Calculated properties

We ran PBEsol on MoB2 (P6/mmm) (on the lattice of VB2) and found that its bulk modulus is 508 GPa. Experimentally, MoB2 (P6/mmm) has a bulk modulus of 317 GPa (powder, synchrotron XRD in a diamond anvil cell to 32.1 GPa). We ran PBEsol on zinc-blende InP (F-43m) (-2% biaxial strain in the (110) plane) and found that its density is 4.881 g/cm³, its mean distance to the nearest neighbour is 2.518 Å, its shortest distance from P to its first shell of neighbours is 2.518 Å, its longest distance from P to its first shell of neighbours is 2.535 Å and its strain normal to the (110) plane is 1.535 %. Experiment gives unstrained InP (cubic, F-43m) a density of 4.79 g/cm³. When Pt7Li (Fm-3m, No. 225) (constrained to the Pt7Cu lattice) is calculated with PBEsol (remark: doubtful), the electron-phonon coupling constant λ is 0.420. When A15 Mo3Si (Pm-3n) is calculated with LDA (remark: doubtful: it includes the strain energy of another functional's geometry), the energy of formation is -0.36 eV/atom. As measured, it has a formation enthalpy of -125.2 kJ/mol (298 K, combustion calorimetry). When chalcopyrite LiGaTe2 (I-42d, No. 122) (2 GPa) is calculated with HSE06@PBE, the calculated smallest direct gap is 2.749 eV. As measured, LiGaTe2 (chalcopyrite, I-42d) at ambient pressure has a band gap of 2.31 eV. When cubic ReO3 (-2.25% [110] uniaxial strain) is calculated with PET-OMAD-S (machine-learned potential), the lowest optical phonon at the zone centre (negative if imaginary) is 341.1 cm⁻¹. When Ti4CN2 (I4/mmm, No. 139) is calculated with r²SCAN, the density of states within about 0.2 eV of the Fermi level is 0.588 states/eV per atom. We ran PBE on CdPt (P-6m2, No. 187) and found that its density of states within about 0.2 eV of the Fermi level is 0.543 states/eV per atom and its mean Fermi velocity is 6.795 10⁵ m/s. When zincite (ZnO) (biaxial ε_∥ = -2.25%, (0001) plane) is calculated with PBEsol, the bulk modulus is 160 GPa. Experimentally, unstrained ZnO (wurtzite, P63mc) has a bulk modulus of 142.6 GPa. When ordered Zr0.5Hf0.5N (P-6m2, No. 187) is calculated with r²SCAN, the energy of formation is -1.88 eV/atom. When fluorite-type SrCl2 (Fm-3m, No. 225) is calculated with PBE+D3(BJ), the lowest optical phonon at the zone centre (negative if imaginary) is 138.9 cm⁻¹. We ran PBE0 on CsAu3S2 (P-3m1, No. 164) and found that its calculated band gap is 3.30 eV. When SrGaSiH (P3m1, No. 156) is calculated with PBEsol+D3, the volume is 17.9 Å³/atom. As measured, it has a volume of 19.00 Å³/atom (diffraction). When 2H-LiNbS2 (P6_3/mmc, No. 194) is calculated with rev-vdW-DF2, the volume is 15.9 Å³/atom. When LiNbS2 (P63/mmc) is measured, the volume is 15.49 Å³/atom (diffraction). We ran PBEsol on Na3AgBr4 (Pm-3m) and found that its bulk modulus is 29 GPa. When zinc blende AlAs (F-43m, No. 216) is calculated with rVV10, the volume is 23.9 Å³/atom. In the lab, AlAs (F-43m) shows a volume of 22.67 Å³/atom (diffraction).